Simulation summary

crystal & space group & theory & remark & computed energy gap [eV] & measured \\
\hline
Tb4As2Se3 & Cm & r2SCANh & 4f levels left out & 0.85 & - \\
TcZr$_{3}$Ba$_{24}$O$_{31}$Cl & #99 & HSE06 & - & 2.20 & - \\
SrAl2O4 & Fd-3m & HSE06 & - & 4.97 & SrAl2O4 (P21): band gap = 6.5 eV \\
NbTaHf$_{2}$Ba$_{3}$O$_{12}$ & #160 & HSE06 & - & 3.88 & - \\
L21 GaMnNi$_{2}$ & - & r²SCAN & - & 0.00 & GaMnNi2 (phase not stated): band gap = 0 eV (metallic, no gap) \\
Zr$_{2}$SrBaO$_{6}$ & #26 & HSE06 & - & 5.01 & - \\
double perovskite tricalcium tungstate & - & r2SCANh & - & 4.51 & band gap = 3.6 eV (powder, diffuse reflectance) \\
Sn$_{3}$ZnNi$_{4}$Ta$_{2}$Hf$_{2}$ & #111 & r²SCAN & - & 0.40 & - \\